* CaCd2P2 (space group P-3m1): DFT (r2SCAN) computed lowest direct bandgap 1.34 eV; vs experimental value: band gap = 1.58 eV (powder, photoluminescence)
* sodium iodate (space group Pnma): hybrid DFT (HSE06) computed lowest direct bandgap 5.36 eV, computed band gap with SOC 5.06 eV, computed SOC-corrected minimum direct gap 5.31 eV
* ZnHfO3 (space group R-3c): hybrid DFT (HSE06) computed lowest direct bandgap 5.27 eV, computed band gap with SOC 5.24 eV, computed SOC-corrected minimum direct gap 5.24 eV
* RbPbPS4 (space group Pnma): hybrid DFT (HSE06) computed lowest direct bandgap 3.31 eV, computed band gap with SOC 3.02 eV, computed SOC-corrected minimum direct gap 3.10 eV
* RaSr2Bi2 (space group P-3m1): r2SCAN+rVV10 computed lowest direct bandgap 1.27 eV, computed band gap with SOC 0.96 eV
* KCeBr3 (space group C2/m): r2SCAN+U computed lowest direct bandgap 0.68 eV
* Ag2S (space group Cmcm): hybrid DFT (HSE06) computed lowest direct bandgap 2.25 eV, computed band gap with SOC 2.08 eV; vs experimental value: Ag2S (P21/c): band gap = 1.14 eV, band gap = 1.1 eV
* NaPaCl6 (space group R-3): hybrid DFT (HSE06) computed lowest direct bandgap 4.33 eV, computed band gap with SOC 4.13 eV, computed SOC-corrected minimum direct gap 4.15 eV
* ZnCrSnF6 (space group Cc): hybrid DFT (HSE06) computed lowest direct bandgap 3.86 eV, computed band gap with SOC 3.85 eV
* TlCmTe2 (space group R-3m): hybrid DFT (HSE06) computed lowest direct bandgap 1.10 eV, computed band gap with SOC 0.93 eV
* BaZnB2O5 (space group C2): hybrid DFT (HSE06) computed lowest direct bandgap 5.92 eV, computed band gap with SOC 5.45 eV
* HgPdBr6 (space group C2/m): hybrid DFT (HSE06) computed lowest direct bandgap 1.32 eV, computed band gap with SOC 1.10 eV, computed SOC-corrected minimum direct gap 1.22 eV
* K3Sr2Cl7 (space group I4/mmm): r2SCAN+rVV10 computed lowest direct bandgap 5.09 eV
* Cs2TiPo3O12 (space group R-3m): hybrid DFT (HSE06) computed lowest direct bandgap 1.51 eV, computed band gap with SOC 1.50 eV, computed SOC-corrected minimum direct gap 1.55 eV
* NaNpWO4(SO4) (space group C2): hybrid DFT (HSE06) computed lowest direct bandgap 3.12 eV
* FrAuS2 (space group Cmcm): r2SCAN+rVV10 computed lowest direct bandgap 1.62 eV, computed band gap with SOC 1.27 eV, computed SOC-corrected minimum direct gap 1.63 eV
* ZnMnSe2 (space group R3m): hybrid DFT (HSE06) computed lowest direct bandgap 2.45 eV
* LaScO2S (space group P4mm): hybrid DFT (HSE06) computed lowest direct bandgap 4.77 eV, computed band gap with SOC 4.30 eV
* Cs2Li2PbBr6 (space group C2/m): hybrid DFT (HSE06) computed lowest direct bandgap 4.67 eV, computed band gap with SOC 3.84 eV, computed SOC-corrected minimum direct gap 4.12 eV
* Rb2NaCaBr5 (space group Cmc2_1): hybrid DFT (HSE06) computed lowest direct bandgap 5.36 eV, computed band gap with SOC 5.20 eV, computed SOC-corrected minimum direct gap 5.20 eV
* Ca3SbAs (space group Cmce): hybrid DFT (HSE06) computed lowest direct bandgap 0.26 eV, computed band gap with SOC 0.20 eV, computed SOC-corrected minimum direct gap 0.20 eV
* ZrSnS3 (space group P2_1/m): hybrid DFT (HSE06) computed lowest direct bandgap 0.81 eV, computed band gap with SOC 0.59 eV, computed SOC-corrected minimum direct gap 0.81 eV; vs experimental value: ZrSnS3 (Pnma): band gap = 1.16 eV (powder, optical measurement), band gap = 1.21 eV (powder, optical measurement)
* Tl2HgSiSe4 (space group I-42m): hybrid DFT (HSE06) computed lowest direct bandgap 1.32 eV, computed band gap with SOC 1.10 eV, computed SOC-corrected minimum direct gap 1.10 eV
* MnAl2Te4 (space group P-42m): hybrid DFT (HSE06) computed lowest direct bandgap 1.93 eV, computed band gap with SOC 1.78 eV